Simulation summary

cubic perovskite calcium zirconium trioxide / PET-OMat-S+D3(BJ) (machine-learned potential) / volume: 13.9 Å^3/atom; vs experimental value: volume = 12.99 Å³/atom (diffraction)
rhombohedral ZnPt₄Ti₂Mg (R3̄m, No. 166) / r²SCAN / volume: 15.3 Å^3/atom
tetragonal SnHfSr₂O₆ (P4/mmm, No. 123) / GGA-PBEsol / volume: 13.6 Å^3/atom
TaTi5Pt2 (P-4m2) / EAM (force field) / volume: 17.4 Å^3/atom
cubic AlPt₂Ti (Fm3̄m, No. 225) / GGA-PBEsol / volume: 15.0 Å^3/atom
orthorhombic Hg₄CdSeTe₄ (Imm2, No. 44), -1% (001) biaxial strain / MACE-MPA-0 (machine-learned potential) / volume: 35.4 Å^3/atom
orthorhombic NiCo (Pmma, No. 51) / MACE-MPA-0 (machine-learned potential) / volume: 10.9 Å^3/atom
SrFeRuO6 (P312) / SevenNet-0 (machine-learned potential) / volume: 13.8 Å^3/atom
trigonal Zn₂Cd₄S₃Te₃ (P3m1, No. 156) / r²SCAN / volume: 27.8 Å^3/atom
trigonal YIn₃Sc₂Sb₆ (P3m1, No. 156) / GGA-PBEsol / volume: 26.9 Å^3/atom
monoclinic IrSeSO₈ (Cm, No. 8) / rev-vdW-DF2 / volume: 13.8 Å^3/atom
orthorhombic Bi₄AuPd₅ (Immm, No. 71) / r²SCAN / volume: 21.3 Å^3/atom
trigonal Ta₂Ti₂S₅Se₃ (P3m1, No. 156), under 3 GPa pressure / rev-vdW-DF2 / volume: 18.8 Å^3/atom
trigonal Fe₂NbSr₃Se₉ (P3̄m1, No. 164) / OFR2 / volume: 23.8 Å^3/atom
orthorhombic InZr₆Hf (Amm2, No. 38), uniaxially strained by -1.6% along [001] / HSE / volume: 22.8 Å^3/atom
VTiCN (R3m) / optB88-vdW / volume: 9.4 Å^3/atom